Simulation summary

According to PBEsol, SnZnLa2O6 in R-3 has a calculated band gap of 3.02 eV. At the PBE level, Mo2NbZr in P2/m (remark: doubtful) shows a mean Fermi velocity of 4.270 10⁵ m/s. When In0.5Al0.5P (zincblende random alloy, F-43m) is measured, the smallest direct gap is 2.6 eV (film, low-temperature optical absorption). At the PBE level, CuPt-ordered AlInP2 in R3m shows a calculated smallest direct gap of 1.603 eV. According to MACE-MPA-0 (machine-learned potential), In2GaP3 in Imm2 (+0.75% uniaxial strain along [100]) has an energy relative to the unstrained cell of 0.362 meV/atom and a uniaxial stress, positive in tension of 0.622 GPa. According to PW91, W3CrN4 in R-3m has a net moment of 0.37 μB/atom. In the lab, TiPbO3 (P4mm) shows a volume of 12.63 Å³/atom (diffraction). According to CHGNet 0.3.0 (machine-learned potential), tetragonal perovskite TiPbO3 has a volume of 14.5 Å³/atom. According to SevenNet-l3i5 (machine-learned potential), PbCuSrO4 in I4mm (remark: without LO-TO splitting) has a top optical phonon of 569 cm-1. Experiment gives NiSi (Pnma) a volume of 12.15 Å³/atom (diffraction). At the PBEsol level, B2 NiSi shows a volume of 11.0 Å³/atom. At the r²SCAN+D3(BJ) level, ReMo3S8 in P-6m2 shows an energy of formation of -0.89 eV/atom. According to MACE-MPA-0 (machine-learned potential), Hf2GeSiO8 in I-4 has a shear modulus (Hill average) of 96.48 GPa, a Young's modulus (Hill average) of 253.0 GPa, an elastic constant C11 of 411.3 GPa, an elastic constant C12 of 168.2 GPa, an elastic constant C13 of 140.2 GPa and an elastic constant C33 of 312.1 GPa. At the RPBE level, PbYPS in P4/mmm (-4.5% biaxial strain in the (001) plane) (remark: without LO-TO splitting) shows a top optical phonon of 254 cm-1. At the PBE level, CrZr5Sb2 in I4/mcm shows an energy of formation of -0.47 eV/atom.